Ag<sub>2</sub>Cu<sub>3</sub>Al (P2/m, #10) / MACE-MPA-0 (machine-learned potential) / volume: 14.4 Å³ per atom
Cd<sub>2</sub>Zn<sub>4</sub>S<sub>2</sub>Te<sub>3</sub>Se (C2, #5) / PET-OMat-S (machine-learned potential) / volume: 24.4 Å³ per atom
Mn (R-3m, #166) / DFT-PBEsol / volume: 10.3 Å³ per atom [experimental value: Mn (I-43m): volume 12.20 Å³/atom (diffraction)]
ordered La<sub>2</sub>Pt<sub>3</sub>Zn<sub>0.5</sub>Hg<sub>0.5</sub>Sn<sub>4</sub> (I-42m, #121) / DFT-r2SCAN / volume: 23.1 Å³ per atom
CaPdGe<sub>2</sub> (Cmcm, #63) / DFT-PBEsol / volume: 18.7 Å³ per atom
Nb<sub>2</sub>TaAu<sub>2</sub> (Fmmm, #69) / DFT-r2SCAN / volume: 17.7 Å³ per atom
ordered Hg<sub>0.25</sub>Mg<sub>0.75</sub>Te (Cm, #8) / PET-OMat-S (machine-learned potential) / volume: 35.1 Å³ per atom
LuAg<sub>4</sub> (I4/m, #87) / DFT-r2SCAN / volume: 18.6 Å³ per atom [experimental value: volume 18.50 Å³/atom (diffraction)]